{"formula": "Al2In3P4Sb(010)", "sg": "Cm", "case": "4.1 Å thick", "xc": "HSE06@PBE", "computed minimum direct band gap [eV]": 2.289}
{"formula": "ordered Sn0.5Ge0.5Se", "sg": "Pmc21", "xc": "rev-vdW-DF2", "computed minimum direct band gap [eV]": 0.901}
{"formula": "monoclinic GaTe", "sg": "C2/m", "case": "sheet, 1 layer", "xc": "HSE06@PBE", "computed minimum direct band gap [eV]": 2.107, "measured": "GaTe (C2/m): band gap = 1.67 eV (nanostructure, 4 layers, room-temperature photoluminescence peak)"}
{"formula": "ZnLaSbO(100)", "sg": "P4/nmm", "case": "8.4 Å thick", "xc": "optB88-vdW", "computed minimum direct band gap [eV]": 0.605}
{"formula": "β-Y2Si2O7", "sg": "C2/m", "xc": "GLLB-SC", "computed minimum direct band gap [eV]": 8.894}
{"formula": "ordered AlP0.5As0.5(11-20)", "sg": "P3m1", "case": "11.8 Å thick", "xc": "HSE06", "computed minimum direct band gap [eV]": 2.316}
{"formula": "MoW2S6", "sg": "Cm", "case": "freestanding sheet, 1-layer slab", "xc": "r2SCAN+D3(BJ)", "computed minimum direct band gap [eV]": 1.882}
{"formula": "In4NP3(11-20)", "sg": "R3m", "case": "10.2 Å thick", "xc": "PBE0", "computed minimum direct band gap [eV]": 1.793}
{"formula": "ordered Sn0.5Ge0.25Si0.25(11-20)", "sg": "R3m", "case": "H-terminated 6.4 Å slab", "xc": "HSE06", "computed minimum direct band gap [eV]": 2.011}
{"formula": "Al2InP2As(100)", "sg": "Imm2", "case": "8.0 Å thick", "xc": "HSE06@PBE", "computed minimum direct band gap [eV]": 2.307}
{"formula": "WSeTe", "sg": "Pnma", "case": "freestanding sheet, 1-layer slab", "xc": "HSE06@PBE", "computed minimum direct band gap [eV]": 1.834}
{"formula": "body-centered tetragonal ZnO(100)", "case": "5.5 Å thick", "xc": "GGA-PBEsol", "computed minimum direct band gap [eV]": 1.373, "measured": "bulk ZnO (P63mc): band gap = 3.35 eV (300 K)"}
{"formula": "AlNaSi(100)", "sg": "P4/nmm", "case": "8.1 Å thick", "xc": "RPBE+D3", "remark": "doubtful: the gap is so narrow that the bands may be crossed or inverted", "computed minimum direct band gap [eV]": 0.156}
{"formula": "KO3Br(11-20)", "sg": "R3m", "case": "9.1 Å thick", "xc": "SCAN", "computed minimum direct band gap [eV]": 4.639}
{"formula": "PtSnS2Se2", "sg": "C2/m", "case": "freestanding sheet, number of layers: 2", "xc": "HSE06@PBE", "computed minimum direct band gap [eV]": 1.479}
{"formula": "scheelite-type CaMoO4", "sg": "I41/a", "xc": "HSE06@PBE", "computed minimum direct band gap [eV]": 5.205, "measured": "band gap = 4.5 eV (tetragonal scheelite, single crystal, optical absorption)"}
{"formula": "Ge2Sb2Te5", "sg": "Cm", "case": "(010) surface, 12.2 Å film", "xc": "r2SCAN+rVV10", "computed minimum direct band gap [eV]": 0.647, "measured": "bulk Ge2Sb2Te5 (hexagonal, P-3m1): optical gap = 0.5 eV"}
{"formula": "PdCdO2(110)", "sg": "Pmna", "case": "7.0 Å thick", "xc": "HSEsol", "computed minimum direct band gap [eV]": 1.834}
{"formula": "Cd2Zn3S3Se2", "sg": "R3m", "case": "(11-20) surface, 6.0 Å film", "xc": "HSE06", "computed minimum direct band gap [eV]": 3.165}
{"formula": "stishovite (SiO2)", "sg": "P42/mnm", "case": "(001) facet, 16.2 Å thick", "xc": "HSE06@PBE", "computed minimum direct band gap [eV]": 4.401, "measured": "bulk SiO2 (P42/mnm): optical gap = 8.75 eV (single crystal, 290 K, optical absorption threshold)"}
{"formula": "PdP2", "sg": "C2/c", "xc": "HSE06", "computed minimum direct band gap [eV]": 1.312}
{"formula": "NbYO4(001)", "sg": "P2/c", "case": "10.5 Å thick", "xc": "GGA-PBEsol", "computed minimum direct band gap [eV]": 3.581, "measured": "bulk NbYO4 (C2/c): band gap = 4.1 eV (powder, absorption edge and luminescence excitation)"}
{"formula": "ordered Ga0.2Al0.8As(100)", "sg": "Imm2", "case": "8.1 Å thick", "xc": "RPBE", "computed minimum direct band gap [eV]": 1.281}
{"formula": "ordered ZrSe1.5S0.5", "sg": "Cm", "case": "freestanding sheet, 1-layer slab", "xc": "LDA", "computed minimum direct band gap [eV]": 0.404}
{"formula": "3R-In2ZnS4", "xc": "LDA", "computed minimum direct band gap [eV]": 0.459, "measured": "band gap = 2.99 eV (single crystal, 91 K, optical absorption)"}
{"formula": "Al2GaAsSb2", "sg": "Imm2", "xc": "GGA-PBE", "computed minimum direct band gap [eV]": 0.571}
{"formula": "chalcopyrite AgGaS2", "sg": "I-42d", "case": "(110) surface, 7.9 Å film", "xc": "HSE06@PBE", "computed minimum direct band gap [eV]": 2.874, "measured": "bulk AgGaS2 (chalcopyrite, I-42d): band gap = 2.73 eV (300 K)"}
{"formula": "ST12 Ge(001)", "case": "H-terminated 9.0 Å slab", "xc": "HSE06", "computed minimum direct band gap [eV]": 1.939}
{"formula": "Nb2O5(010)", "sg": "Pmmn", "case": "19.3 Å thick", "xc": "GGA-PBEsol", "computed minimum direct band gap [eV]": 1.921, "measured": "bulk Nb2O5 (orthorhombic, Pbam): band gap = 3.5 eV"}
{"formula": "1T-HfS2", "sg": "P-3m1", "case": "freestanding sheet, number of layers: 2", "xc": "r²SCAN", "computed minimum direct band gap [eV]": 2.377}
{"formula": "cubic BaCl2(111)", "sg": "Fm-3m", "case": "8.4 Å thick", "xc": "HSE06@PBE", "computed minimum direct band gap [eV]": 6.734}
{"formula": "TiGe2O6", "sg": "C2/c", "case": "(001) surface, 5.2 Å film", "xc": "r²SCAN", "computed minimum direct band gap [eV]": 3.374}